Task: estimate the r2SCAN+D3(BJ) result for a (010)-oriented surface of monoclinic Cu<sub>2</sub>ZnSiS<sub>3</sub>Se (Cm) (11.1 Å thin film) (remark: doubtful: it includes the strain energy of another functional's geometry).
Answer: E<sub>surf</sub> 0.80 J m⁻²

Task: estimate the HSE06+D3 result for a freestanding sheet of trigonal SrH<sub>2</sub>S<sub>2</sub> (P-3m1) (thickness of 2 layers) (remark: doubtful: two programs disagree under rVV10).
Answer: electron band mass 0.46 m₀

Task: estimate the PBEsol result for a (11-20)-oriented surface of rhombohedral dizirconium carbide (R-3m) (8.3 Å thin film).
Answer: workfunction 3.06 eV

Task: estimate the HSE06 result for a (001)-oriented surface of orthorhombic Pt<sub>5</sub>NiCu<sub>6</sub> (Immm) (5.7 Å thin film).
Answer: magnetization M 0.08 Bohr magnetons per atom

Q: What does PET-OMat-S (machine-learned potential) give for monoclinic Mg<sub>7</sub>In<sub>2</sub>Ga<sub>2</sub> (C2/m)?
A: The bulk elastic modulus is 39 GPa.

Q: What does r2SCAN give for the neutral magnesium vacancy (V<sub>Mg</sub>) in triclinic SrMg<sub>2</sub>Sn<sub>4</sub> (P-1) (pure-element reservoirs, 28-atom supercell)?
A: The formation energy E<sub>f</sub> is 0.48 eV.

Q: What does HISS give for the neutral oxygen vacancy (V<sub>O</sub>) (next to 1 Ni and 2 Pt) in a sheet of Pt<sub>3</sub>NiO<sub>8</sub> (36-atom host supercell)?
A: The CBM depth below vacuum is 7.16 eV.

Q: What does rSCAN give for a neutral copper-on-lanthanum antisite defect (Cu<sub>La</sub>) in trigonal LaCu<sub>2</sub>InO<sub>4</sub> (P-3m1) (32-atom host supercell)?
A: The total magnetization of the cell is 2 μ_B and the highest spin moment of any atom is 0.786 μ_B.

Q: What does MACE-MPA-0 (machine-learned potential) give for trigonal SrMgZn<sub>2</sub>Si<sub>2</sub> (P-3m1)?
A: The arithmetic mean of the Voigt and Reuss shear moduli is 30.20 GPa, the Hill-averaged Young's modulus is 76.46 GPa, the second-order elastic constant C<sub>11</sub> is 110.2 GPa, the second-order elastic constant C<sub>12</sub> is 29.93 GPa, the second-order elastic constant C<sub>13</sub> is 37.08 GPa and the second-order elastic constant C<sub>33</sub> is 69.61 GPa.

Q: What does PBEsol give for the (110) surface of Cu7Al3 (C2/m) (14.3 Å film)?
A: The mean density of states in a window of roughly ±0.2 eV centred on E<sub>F</sub> is 0.297 states/eV per atom.

Task: estimate the r2SCAN result for a neutral manganese-on-palladium antisite defect (Mn<sub>Pd</sub>) in tetragonal MnPd<sub>2</sub>Ga (I4/mmm) (32-atom host supercell).
Answer: average displacement of first-nearest-neighbor atoms away from the defect site -0.003 Å and maximum atomic displacement in the host lattice 0.053 Å

Task: estimate the MACE-MPA-0 (machine-learned potential) result for Sc4Bi2O (I4/mmm).
Answer: formation energy -1.26 eV atom⁻¹

Q: What does BEEF-vdW give for arsenic-site tin (Sn<sub>As</sub>) (site 1 of 2) in triclinic In<sub>3</sub>Ga<sub>3</sub>P<sub>4</sub>As<sub>2</sub> (P1) (1 of 6 replaced) (remark: doubtful: it includes the strain energy of another functional's geometry)?
A: The substitution energy is 1.81 eV.

Task: estimate the HSE06 result for a neutral gold-on-selenium antisite defect (Au<sub>Se</sub>) in tetragonal AuGaSe<sub>2</sub> (P4<sub>2</sub>/m) (32-atom host supercell).
Answer: theoretical largest energy gap near the Fermi level 1.691 eV, theoretical electronic gap between occupied and empty levels 0.488 eV, total magnetization of the cell 1 μ_B and highest spin moment of any atom 0.105 μ_B

Task: estimate the SCAN+rVV10 result for a neutral Ta vacancy (4-fold site) in Ta5GaSi2 (I4/mcm) (32-atom cell).
Answer: mean density of states in a window of roughly ±0.4 eV centred on E<sub>F</sub> 0.381 states/eV per atom

Q: What does PBEsol give for a (100)-oriented surface of monoclinic Fe<sub>8</sub>Al<sub>2</sub>Si (C2/m) (5.0 Å thin film)?
A: The E<sub>surf</sub> is 2.61 J m⁻².

Task: estimate the PET-OMat-S (machine-learned potential) result for hexagonal Laves phase Be<sub>2</sub>Re.
Answer: formation energy -0.39 eV atom⁻¹

Q: What does r2SCAN give for antimony-site lithium (Li<sub>Sb</sub>) in rhombohedral Sb<sub>2</sub>Se<sub>2</sub>Te (R-3m) (1 of 26 replaced) (remark: doubtful: it includes the strain energy of another functional's geometry)?
A: The substitution energy is -1.13 eV.

Q: What does PBEsol give for a (100)-oriented surface of monoclinic K<sub>2</sub>CdSnS<sub>4</sub> (C2) (17.7 Å thin film)?
A: The ionization potential is 5.79 eV.

Q: What does PBEsol give for a (010)-oriented surface of orthorhombic VNiGe (Pnma) (5.4 Å thin film) (remark: doubtful)?
A: The workfunction is 4.64 eV.

Q: What does PBEsol give for orthorhombic BaYAgSSe<sub>2</sub> (Cmcm)?
A: The formation energy is -1.65 eV atom⁻¹.

Q: What does HSEsol give for a (100)-oriented surface of orthorhombic Mg<sub>2</sub>Cd<sub>3</sub>STe<sub>4</sub> (Imm2) (6.7 Å thin film)?
A: The CBM depth below vacuum is 3.41 eV.

Q: What does r2SCAN-L give for tellurium-site selenium (Se<sub>Te</sub>) in orthorhombic AgAlSTe (I2<sub>1</sub>2<sub>1</sub>2<sub>1</sub>) (1 of 8 replaced) (remark: doubtful: it includes the strain energy of another functional's geometry)?
A: The substitution energy is -0.62 eV.

Task: estimate the r2SCAN result for Sc6In2O (Fm-3m).
Answer: mean atomic volume 20.1 Å³/atom

Task: estimate the r2SCAN result for a (101)-oriented surface of tetragonal Sr<sub>2</sub>Pd (I4/mcm) (7.6 Å thin film) (remark: doubtful: the cell's symmetry or starting geometry may have kept it from a lower structure).
Answer: E<sub>surf</sub> 0.52 J m⁻²

Task: estimate the PBEsol result for monoclinic Ca<sub>2</sub>Ir<sub>2</sub>Al<sub>3</sub> (C2/m).
Answer: mean density of states in a window of roughly ±0.2 eV centred on E<sub>F</sub> 0.459 states/eV per atom, arithmetic mean of the Voigt and Reuss shear moduli 44.75 GPa, Hill-averaged Young's modulus 113.7 GPa, isotropic Poisson ratio (VRH) 0.270, longitudinal sound speed in the polycrystalline material 4.622 km s⁻¹ and polycrystalline transverse sound velocity 2.595 km s⁻¹

Q: What does PBEsol give for hexagonal La<sub>3</sub>GdCd<sub>12</sub> (P-6m2)?
A: The formation energy is -0.30 eV atom⁻¹.

Task: estimate the r2SCAN result for tetragonal magnesium orthogermanate (I4<sub>1</sub>/amd).
Answer: median optical transition energy 11.87 eV

Task: estimate the SOGGA result for the (11-20) surface of CuGePS (R3m) (3.7 Å film).
Answer: CBM depth below vacuum 4.14 eV

Task: estimate the PBEsol result for a (100)-oriented surface of tetragonal ordered PbSe<sub>0.5</sub>Te<sub>0.5</sub> (I4<sub>1</sub>/amd) (15.7 Å thin film).
Answer: theoretical smallest direct gap 0.486 eV
Experiment gives bulk PbSe0.5Te0.5 (alloy, Fm-3m) a band gap of 0.3 eV (300 K, optical gap).

Task: estimate the r2SCAN result for the neutral aluminum vacancy (V<sub>Al</sub>) in rhombohedral Fe<sub>5</sub>Al<sub>2</sub> (R-3m) (in the iron-rich limit, using a cell of 28 atoms).
Answer: formation energy E<sub>f</sub> 1.63 eV

Q: What does BEEF-vdW give for Ru substituting for Rh in RhCo3Al4 (P4/mmm) (1 in 4)?
A: The mean density of states in a window of roughly ±0.4 eV centred on E<sub>F</sub> is 0.440 states/eV per atom.